Simulation summary

Q: What does MACE-MPA-0 (machine-learned potential) give for Cr2 O5 Sr1 (P21/m) (on the lattice of SrV2O5)?
A: The incompressibility is 29 GPa.

Q: What does GGA-PBEsol give for LaCrC2 (Amm2)?
A: The incompressibility is 142 GPa.

Task: estimate the PET-MAD-S 1.6 (machine-learned potential) result for BaHg2P2 (P-3m1).
Answer: incompressibility 53 GPa

Task: estimate the EAM (force field) result for Ni (R-3m).
Answer: incompressibility 164 GPa
Measurements on Ni (Fm-3m) find a bulk modulus of 187.6 GPa (0 K).

Task: estimate the MACE-MPA-0 (machine-learned potential) result for Mn1 O8 Rh2 W1 (P2/m).
Answer: incompressibility 170 GPa

Q: What does PET-OMat-S (machine-learned potential) give for NbRhAuZn (I-4m2)?
A: The incompressibility is 163 GPa.

Q: What does GGA-PBEsol give for BaZn2O3 (Immm)?
A: The incompressibility is 126 GPa.

Q: What does MACE-MPA-0 (machine-learned potential) give for cubic antiperovskite Sr3SiO (Pm-3m)?
A: The incompressibility is 45 GPa.

Q: What does PET-MAD-S 1.6 (machine-learned potential) give for ScWF6 (Fm-3m)?
A: The incompressibility is 108 GPa.

Q: What does GGA-PBEsol give for Fe4 Hg1 Ta1 (F-43m) (on the lattice of TaFe4Zn)?
A: The incompressibility is 287 GPa.

Task: estimate the PET-OMat-S (machine-learned potential) result for Co1 Rh1 Ta1 Zn1 (F-43m) (remark: doubtful: the cell is unstable against strain in DFT).
Answer: incompressibility 197 GPa

Task: estimate the GGA-PBEsol result for B6 Cr2 Sc1 (P6/mmm).
Answer: incompressibility 250 GPa

Q: What does GGA-PBEsol give for Ag1 Ga1 Hg2 Te4 (I-4)?
A: The incompressibility is 45 GPa.

Q: What does MEAM (force field) give for Fe7 Ni2 (P-3m1)?
A: The incompressibility is 173 GPa.

Task: estimate the GGA-PBEsol result for Mg3BeN2O (P4/mmm).
Answer: incompressibility 131 GPa

Q: What does SevenNet-0 (machine-learned potential) give for Bi1 Lu3 O6 (R-3)?
A: The incompressibility is 139 GPa.

Task: estimate the PET-OMat-S (machine-learned potential) result for L10 VRh.
Answer: incompressibility 212 GPa

Q: What does r²SCAN give for CoNiGeSi3 (R3m)?
A: The incompressibility is 161 GPa.

Task: estimate the HSE result for PbBiAsS5 (P-1).
Answer: incompressibility 17 GPa

Task: estimate the GGA-PBEsol result for LiAu2Al (Fm-3m) (on the lattice of ZrAu2Al).
Answer: incompressibility 42 GPa

Q: What does GGA-PBEsol give for Ge1 Nb2 Ti1 (Cmcm)?
A: The incompressibility is 169 GPa.

Q: What does GGA-PBEsol give for Au1 P1 Ru1 (F-43m)?
A: The incompressibility is 204 GPa.

Q: What does SevenNet-l3i5 (machine-learned potential) give for Al1 C1 O1 Y1 (R-3m)?
A: The incompressibility is 158 GPa.

Task: estimate the SevenNet-l3i5 (machine-learned potential) result for Pt1 Zn1 (Pmmn).
Answer: incompressibility 136 GPa